Simulation summary

Q: What does r²SCAN give for tetragonal ordered In0.5Ga0.5N [I-42d] ((001) plane strained biaxially by +1%)?
A: The cell length a is 4.825 Å, the unit-cell edge length c is 9.259 Å, the D_calc is 6.550 g/cm^3, the mean NN distance is 2.016 Å, the distance from gallium to the closest atom in its first coordination shell is 1.965 Å and the distance from Ga to its farthest first-shell neighbor is 1.965 Å.

Q: What does r²SCAN give for D022 WNi3?
A: The cell length a is 3.550 Å, the unit-cell edge length c is 7.357 Å, the D_calc is 12.90 g/cm^3, the mean NN distance is 2.510 Å and the shortest W–X distance (X any atom) is 2.510 Å.

Task: estimate the HSE06 result for tetragonal yttrium niobate [I4_1/a].
Answer: cell length a 5.185 Å, unit-cell edge length c 10.97 Å, D_calc 5.536 g/cm^3, mean NN distance 1.940 Å and average distance d_avg from Y to the 8 nearest atoms 2.355 Å
As measured, it has a = 5.16, c = 10.89 Å (fergusonite-(Y), scheelite type) and a density of 5.7 g/cm³ (fergusonite, tetragonal, natural mineral).

Task: estimate the r²SCAN result for orthorhombic YRhAuAg [Pmmm].
Answer: cell length a 3.995 Å, cell length b 4.106 Å, unit-cell edge length c 4.425 Å, D_calc 11.36 g/cm^3 and mean NN distance 2.865 Å

Q: What does r²SCAN give for trigonal KNaTeBr6 [P312]?
A: The cell length a is 7.363 Å, the unit-cell edge length c is 7.019 Å, the D_calc is 3.372 g/cm^3, the mean NN distance is 2.816 Å, the distance from bromine to the closest atom in its first coordination shell is 2.729 Å and the distance from Br to its farthest first-shell neighbor is 3.307 Å.

Q: What does r²SCAN give for rhombohedral MgCd2WO6 [R3]?
A: The cell length a is 5.423 Å, the unit-cell edge length c is 13.66 Å, the D_calc is 7.574 g/cm^3, the mean NN distance is 1.993 Å, the distance from magnesium to the closest atom in its first coordination shell is 2.062 Å and the distance from Mg to its farthest first-shell neighbor is 2.115 Å.

Task: estimate the r²SCAN+D3(BJ) result for white phosphorus [P-1] (P = 1 GPa).
Answer: cell length a 5.346 Å, cell length b 10.48 Å, unit-cell edge length c 10.61 Å, D_calc 2.153 g/cm^3, mean NN distance 2.185 Å and distance from phosphorus to the closest atom in its first coordination shell 2.182 Å
As measured, P (P-1) has a = 5.479, b = 10.786, c = 10.962 Å (on the paper's own axes). As measured, P (white, β, P-1) at ambient pressure has a density of 1.88 g/cm³.

Q: What does r²SCAN give for tetragonal Ti3NbMoAl3 [P4mm]?
A: The cell length a is 3.860 Å, the unit-cell edge length c is 8.710 Å, the D_calc is 5.290 g/cm^3 and the mean NN distance is 2.732 Å.

Q: What does r²SCAN give for SrIr2B2 [Fddd]?
A: The cell length a is 6.064 Å, the cell length b is 9.418 Å, the unit-cell edge length c is 10.71 Å, the D_calc is 10.72 g/cm^3 and the mean NN distance is 2.299 Å.
As measured, it has a = 6.027 Å (axes reordered to a<b<c, on the paper's own axes).

Q: What does r²SCAN give for orthorhombic Sc2InN3 [Immm]?
A: The cell length a is 3.238 Å, the cell length b is 4.568 Å, the unit-cell edge length c is 9.643 Å, the D_calc is 5.747 g/cm^3, the mean NN distance is 2.244 Å and the distance from scandium to the closest atom in its first coordination shell is 2.225 Å.

Q: What does r²SCAN give for triclinic BaCu2TiS3Se [P1]?
A: The cell length a is 6.175 Å, the cell length b is 6.262 Å, the unit-cell edge length c is 6.302 Å, the D_calc is 4.307 g/cm^3 and the mean NN distance is 2.418 Å.

Task: estimate the r²SCAN result for orthorhombic Y2AlSi2 [Immm] ((001) plane strained biaxially by +0.5%).
Answer: cell length a 4.097 Å, cell length b 5.739 Å, unit-cell edge length c 8.725 Å, D_calc 4.224 g/cm^3, mean NN distance 2.694 Å and distance from silicon to the closest atom in its first coordination shell 2.411 Å
As measured, Y2AlSi2 (Immm) has a = 4.05, b = 5.748, c = 8.663 Å (diffraction, on the paper's own axes).

Q: What does r²SCAN give for Cs2TlVSe4 [I-42m] (at 0.5 GPa)?
A: The cell length a is 8.515 Å, the unit-cell edge length c is 7.726 Å, the D_calc is 4.962 g/cm^3, the mean NN distance is 2.694 Å, the distance from thallium to the closest atom in its first coordination shell is 3.065 Å and the distance from Tl to its farthest first-shell neighbor is 3.065 Å.

Task: estimate the HSE06 result for rhombohedral LiFeSn2O6 [R3] (remark: not the ground state).
Answer: cell length a 5.247 Å, unit-cell edge length c 13.97 Å, D_calc 5.924 g/cm^3, mean NN distance 2.010 Å and average distance d_avg from Sn to the 6 nearest atoms 2.070 Å

Q: What does r²SCAN give for tetragonal WMoSn [I4/mmm] (P = 4.5 GPa)?
A: The cell length a is 3.172 Å, the unit-cell edge length c is 21.75 Å, the D_calc is 12.10 g/cm^3, the mean NN distance is 2.709 Å, the distance from tin to the closest atom in its first coordination shell is 2.803 Å and the distance from Sn to its farthest first-shell neighbor is 3.218 Å.

Task: estimate the r²SCAN result for orthorhombic ordered Mg0.8Zn0.2O [Immm] (P = 4 GPa).
Answer: cell length a 2.958 Å, cell length b 4.180 Å, unit-cell edge length c 14.79 Å, D_calc 4.406 g/cm^3, mean NN distance 2.080 Å and distance from magnesium to the closest atom in its first coordination shell 2.069 Å

Q: What does PBEsol give for trigonal SrMn2Sb2 [P-3m1] (remark: not the ground state)?
A: The cell length a is 4.259 Å, the unit-cell edge length c is 7.897 Å, the D_calc is 5.903 g/cm^3 and the mean NN distance is 2.737 Å.
Experimentally, it has a = 4.589, c = 7.753 Å (trigonal CaAl2Si2-type, 300 K, hexagonal setting, powder XRD).

Q: What does r²SCAN give for BaHfP2O8 [C2/m]?
A: The cell length a is 8.547 Å, the cell length b is 5.313 Å, the unit-cell edge length c is 7.890 Å, the D_calc is 4.697 g/cm^3, the mean NN distance is 1.680 Å and the conventional unit cell angle β is 93.44 deg.

Task: estimate the r²SCAN result for hexagonal niobium monoselenide [P-6m2].
Answer: cell length a 3.442 Å, unit-cell edge length c 3.478 Å, D_calc 7.997 g/cm^3, mean NN distance 2.641 Å and average distance d_avg from Se to the 6 nearest atoms 2.641 Å

Task: estimate the r²SCAN result for orthorhombic palladium ditelluride [Pnnm].
Answer: cell length a 5.529 Å, cell length b 6.762 Å, unit-cell edge length c 4.156 Å, D_calc 7.730 g/cm^3 and mean NN distance 2.762 Å
Experiment gives PdTe2 (Cd(OH)2 (C6) type, P-3m1) a density of 8.3 g/cm³ (single crystal, X-ray density).

Task: estimate the PBEsol result for Pb2Sn2SeTe3 [R3m].
Answer: cell length a 4.440 Å, unit-cell edge length c 43.51 Å, D_calc 7.467 g/cm^3 and mean NN distance 3.113 Å

Q: What does r²SCAN give for MoNiCu2 [P4mm]?
A: The cell length a is 2.597 Å, the unit-cell edge length c is 7.242 Å, the D_calc is 9.580 g/cm^3 and the mean NN distance is 2.516 Å.

Q: What does r²SCAN give for tetragonal ordered Mg1.5Zn0.5Au [P4/mmm]?
A: The cell length a is 3.306 Å, the unit-cell edge length c is 9.580 Å, the D_calc is 8.439 g/cm^3 and the mean NN distance is 2.815 Å.

Q: What does r²SCAN give for orthorhombic Sc3Hf2AlRh6 [Immm]?
A: The cell length a is 4.546 Å, the cell length b is 6.310 Å, the unit-cell edge length c is 13.61 Å, the D_calc is 9.666 g/cm^3, the mean NN distance is 2.731 Å and the distance from aluminum to the closest atom in its first coordination shell is 2.749 Å.

Task: estimate the PBEsol result for Ag4Sn2Se3STe2 [P1].
Answer: cell length a 7.149 Å, cell length b 7.319 Å, unit-cell edge length c 7.344 Å, D_calc 5.889 g/cm^3 and mean NN distance 2.543 Å

Q: What does r²SCAN give for rhombohedral Zn2InAl3O8 [R-3m]?
A: The cell length a is 5.785 Å, the unit-cell edge length c is 14.82 Å, the D_calc is 5.274 g/cm^3 and the mean NN distance is 1.943 Å.

Q: What does PBEsol give for cubic VNi3Se4 [P-43m]?
A: The cell length a is 5.328 Å, the D_calc is 5.960 g/cm^3 and the mean NN distance is 2.323 Å.

Task: estimate the r²SCAN+D3(BJ) result for 4H-SnS2 [P63mc] (-2.4% uniaxial strain along [11-20]).
Answer: cell length a 3.652 Å, unit-cell edge length c 11.98 Å, D_calc 4.456 g/cm^3, mean NN distance 2.549 Å, distance from sulfur to the closest atom in its first coordination shell 2.548 Å and distance from S to its farthest first-shell neighbor 2.582 Å
Experimentally, unstrained SnS2 (P-3m1) has a density of 4.49 g/cm³. Experimentally, unstrained SnS2 (berndtite-4H, P63mc) has a = 3.65, c = 11.8 Å.

Q: What does r²SCAN give for rhombohedral Sn4SSeTe2 [R-3m] (P = 3 GPa)?
A: The cell length a is 4.276 Å, the unit-cell edge length c is 41.48 Å, the D_calc is 6.379 g/cm^3, the mean NN distance is 2.972 Å, the distance from sulfur to the closest atom in its first coordination shell is 2.889 Å and the distance from S to its farthest first-shell neighbor is 2.889 Å.

Task: estimate the rVV10 result for monoclinic In3N2 [C2/m].
Answer: cell length a 5.971 Å, cell length b 3.450 Å, unit-cell edge length c 8.153 Å, D_calc 7.594 g/cm^3, mean NN distance 2.409 Å and average distance d_avg from In to the 3 nearest atoms 2.410 Å

Task: estimate the r²SCAN result for In2Al3As3P2 [Imm2].
Answer: cell length a 4.074 Å, cell length b 4.074 Å, unit-cell edge length c 28.87 Å, D_calc 4.140 g/cm^3, mean NN distance 2.471 Å and distance from phosphorus to the closest atom in its first coordination shell 2.417 Å

Task: estimate the r²SCAN result for cubic LiNbOsSn [F-43m].
Answer: cell length a 6.330 Å, D_calc 10.70 g/cm^3 and mean NN distance 2.741 Å